| Crystal | Space group | System | Theory | Theoretical band gap [eV] | observed |
|---|---|---|---|---|---|
| GaPd2Y | No. 194 | at 9 GPa | LDA | 0.00 | - |
| KS2Y | No. 164 | on the lattice of KBiS2 | DSH | 4.35 | KS2Y (R-3m): band gap 4.01 eV (doped, band edge in photoluminescence excitation) |
| BaCdOSe | No. 186 | +1.5% biaxial strain in the (0001) plane | HSE06 | 2.57 | - |
| HgNi2Sc3 | No. 123 | - | HSE06 | 0.00 | - |
| CdIn2Se4 | No. 97 | - | HSE06 | 0.00 | CdIn2Se4 (α, P-42m): band gap 1.55 eV (indirect, photoconductivity) |
| W3Cu2 | I4/mmm | - | HSE06 | 0.00 | - |
| AlCl6Sc | No. 5 | on the lattice of YAlCl6 | optB88-vdW | 3.34 | - |
| BaGeN2 | No. 129 | - | HISS | 0.00 | - |
| Br5ClMgPb2 | No. 8 | - | DD-r²SCANH | 4.82 | - |
| alpha-Bi2O3 | - | +1.6% biaxial strain in the (001) plane | GW (G₀W₀@PBEsol) | 3.10 | unstrained Bi2O3 (α, monoclinic, P21/c): band gap 2.85 eV |
| Cd2ZnSeTe2 | I-4m2 | +3.6% shear strain between [001] and [100] | HSE06 | 1.43 | - |
| Pb2PtS6 | No. 12 | - | revPBE0+SOC | 0.76 | - |
| Ba5CaSr3Mg3 | Cmm2 | - | PBEsol | 0.00 | - |
| CN3Ti4 | No. 65 | - | HSE06 | 0.00 | - |
| Y2AsTe | R-3m | - | LDA | 0.00 | - |
| Au4BP | No. 123 | - | HSEsol | 0.00 | - |